Simulation summary

Sb2O3 (P21/m) was studied in r2SCAN+D3(BJ), where its atomic volume equals 17.5 Å3/atom. Measurements on Sb2O3 (Fd-3m) find a volume of 17.17 Å³/atom (diffraction).

Within rev-vdW-DF2, monoclinic CaSr2I6 (#12) is found to have an atomic volume of 43.6 Å3/atom.

B5N4P (I-4m2) was studied in MACE-MPA-0 (machine-learned potential) (remark: doubtful: it relaxed to a cell whose proportions differ from the given one's by over 8%), where its atomic volume equals 6.9 Å3/atom.

Within HSE06, V2Pt3 (Cmcm) is found to have an atomic volume of 14.1 Å3/atom.

triclinic C2H4FNS (#2) was studied in rev-vdW-DF2 (remark: doubtful: two programs disagree under rev-vdW-DF2), where its atomic volume equals 11.1 Å3/atom.

tetragonal RuV5Ge2 (#115) (uniaxial strain ε = -0.8% along [100]) was studied in MACE-MPA-0 (machine-learned potential), where its atomic volume equals 13.2 Å3/atom.

tetragonal In6ZrHf (#107) was studied in r²SCAN, where its atomic volume equals 22.2 Å3/atom.

Within GGA-PBEsol, tetragonal TlLi2AsS4 (#121) ((100)-plane biaxial strain: +1%) is found to have an atomic volume of 21.9 Å3/atom.

cubic barium silicide was studied in r²SCAN, where its atomic volume equals 25.5 Å3/atom. In experiments on BaSi2 (P-3m1), the volume is 25.20 Å³/atom (diffraction).

trigonal W2NbS5Se (#156) was studied in rev-vdW-DF2, where its atomic volume equals 18.6 Å3/atom.

AuTaF6 (R-3) was studied in GGA-PBEsol (remark: doubtful: it relaxed to a cell whose proportions differ from the given one's by over 8%), where its atomic volume equals 16.8 Å3/atom.

Within SCAN, InGaPAs (Pmn21) is found to have an atomic volume of 24.0 Å3/atom.

Within r2SCAN+rVV10, rhombohedral AlNi2PtSc4 (#166) is found to have an atomic volume of 17.0 Å3/atom.

monoclinic Nb2CaS6 (#12) was studied in PET-OMat-S (machine-learned potential), where its atomic volume equals 25.0 Å3/atom.

Within r²SCAN, Na2AgP (Cmcm) is found to have an atomic volume of 21.4 Å3/atom.

tetragonal Au2AgCuBa4O8 (#139) (P = 7.5 GPa) was studied in r²SCAN, where its atomic volume equals 16.2 Å3/atom.

hexagonal Ga4ScZr (#191) was studied in LDA, where its atomic volume equals 16.5 Å3/atom.

Sb3Ga4P6As (R3m) was studied in MACE-MPA-0 (machine-learned potential), where its atomic volume equals 26.2 Å3/atom.

Within PET-MAD-S 1.6 (machine-learned potential), tetragonal CdPb2SSe2 (#107) ((001)-plane biaxial strain: +0.8%) is found to have an atomic volume of 26.9 Å3/atom.

Within r²SCAN, TaNbS5 (Pm) is found to have an atomic volume of 24.6 Å3/atom.

rhombohedral Co4MnTe6 (#148) was studied in HSE06 (remark: not the ground state; doubtful), where its atomic volume equals 21.2 Å3/atom.

tetragonal CBrN (#107) (P = 4 GPa) was studied in rVV10, where its atomic volume equals 19.6 Å3/atom.

Within LDA, tetragonal InLi2ICl2 (#121) is found to have an atomic volume of 24.7 Å3/atom.

orthorhombic MoV2O8 (#35) was studied in GGA-PBEsol, where its atomic volume equals 12.8 Å3/atom. When it is measured, the volume is 13.18 Å³/atom (diffraction).

Within r²SCAN, orthorhombic InAu (#62) (uniaxial strain ε = +3.6% along [100]) is found to have an atomic volume of 21.3 Å3/atom.

InGa6P7 (I-4m2) was studied in GGA-PBEsol, where its atomic volume equals 20.8 Å3/atom.

BaSc2FeO6 (R-3) was studied in CHGNet 0.3.0 (machine-learned potential), where its atomic volume equals 14.3 Å3/atom.

Within SevenNet-0 (machine-learned potential), tetragonal copper thiochromite (CuCr2S4) (#141) ((001)-plane biaxial strain: +2%) is found to have an atomic volume of 17.4 Å3/atom. In experiments on unstrained CuCr2S4 (Fd-3m), the volume is 16.86 Å³/atom (diffraction).

ZrSSe (R3m) was studied in rev-vdW-DF2, where its atomic volume equals 23.8 Å3/atom.

Within r²SCAN, rhombohedral TiSrH4 (#166) (P = 2 GPa) is found to have an atomic volume of 10.4 Å3/atom.

monoclinic Sn2Cd2SiO8 (#12) (P = 2.5 GPa) was studied in r²SCAN, where its atomic volume equals 12.6 Å3/atom.

Within GGA-PBEsol, trigonal In3As2Sb (#164) (uniaxial strain ε = -1.2% along [0001]) is found to have an atomic volume of 24.2 Å3/atom.